Benchmark for Th7Co3 (P63mc)

### Band gap
| source | value | notes |
|---|---|---|
| GGA-PBE | 0.00 eV | calculated |
| r2SCAN+rVV10 | 0.00 eV | calculated |
| r²SCAN | 0.00 eV | calculated |
| LDA | 0.00 eV | calculated |
| expt. | 0 eV | a metal, no gap |

### Volume
| source | value | notes |
|---|---|---|
| LDA | 23.55 Å³/atom | calculated |
| r²SCAN | 25.26 Å³/atom | calculated |
| r2SCAN+rVV10 | 24.81 Å³/atom | calculated |
| GGA-PBE | 25.47 Å³/atom | calculated |
| expt. | 25.82 Å³/atom | diffraction |